With vdW-DF2, we obtain for tetragonal GeSiTa (space group P4/mmm) a density of states N(E) averaged over approximately E_F ± 0.2 eV of 0.314 states/eV per atom.

With optB88-vdW, we obtain for rhombohedral ordered PbSi₀.₂₅Ge₀.₇₅ (space group R3m) a density of states N(E) averaged over approximately E_F ± 0.2 eV of 0.421 states/eV per atom.

With HSE06, we obtain for tetragonal InMgNi (space group I4mm) (at the lattice parameters of MgPtIn) a calculated bandgap energy of 0.00 eV.

Calculations on cubic BN (space group F4̄3m) (biaxially strained by -1% in the (111) plane) with DD-RSH-CAM yield a calculated bandgap energy of 6.69 eV. As measured, unstrained BN (cubic, F-43m) has a band gap of 6.0 eV (uncertainty 0.5 eV, X-ray emission spectra).

With PBEsol, we obtain for tetragonal AsGaIn₂Sb₂ (space group P4̄m2) a ΔE_f of -0.11 eV atom⁻¹.

Calculations on InSb (space group P42/mnm) with PET-OMat-S (machine-learned potential) yield a mean atomic volume of 38.7 Å³/atom. In experiments on InSb (F-43m), the volume is 34.12 Å³/atom (diffraction).

Calculations on tetragonal AlGa₂Ge (space group P4/mmm) with PET-OMAD-S (machine-learned potential) yield a ΔE_f of 0.07 eV atom⁻¹.

Calculations on B2 VRu (space group Pm-3m) (+1.5% biaxial strain in the (110) plane) with SevenNet-l3i5 (machine-learned potential) yield a strain energy of 3.941 meV atom⁻¹ and a direction-averaged in-plane stress σ_ip (positive for tension) of 3.030 GPa.